Calculated properties

Formula & Symmetry & System & Theory & Computed band gap [eV] & measured \\
\hline
monoclinic SrGeNb$_2$O$_8$ & C2/m & - & DSH & 7.3 & - \\
hexagonal BP & P6$_3$/mmc & - & r²SCAN+rVV10 & 0.8 & BP (F-43m): band gap = 2.0 eV (300 K) \\
rhombohedral Tl$_2$O$_6$BrCl & R3m & - & DD-RSH-CAM & 6.8 & - \\
rhombohedral Ge$_3$SiO$_8$ & R$\bar{3}$ & - & HLE17 & 2.0 & - \\
tetragonal perovskite PbTiO$_3$ & - & +0.75% uniaxial strain parallel to [110] & HSE06 & 3.0 & - \\
chalcopyrite-type ZnSnSb$_2$ & - & - & HISS & 0.9 & band gap = 0.4 eV (chalcopyrite) \\
orthorhombic LuGa$_2$N$_3$ & Imm2 & - & HSE06 & 2.8 & - \\
tetragonal BeCu$_2$GeSe$_4$ & I$\bar{4}$2m & - & HSE06 & 0.8 & - \\
cubic Hf$_4$Au$_4$InGa$_3$ & P$\bar{4}$3m & under an applied pressure of 2 GPa & DD-r²SCANH & 0.8 & - \\
tetragonal LuInP$_2$O$_8$ & I$\bar{4}$m2 & - & PBEsol & 3.5 & - \\
rhombohedral KInO$_2$ & R$\bar{3}$m & - & optB88-vdW & 2.1 & - \\
CuPt-ordered GaAlAs$_2$ & - & - & M05 & 2.5 & - \\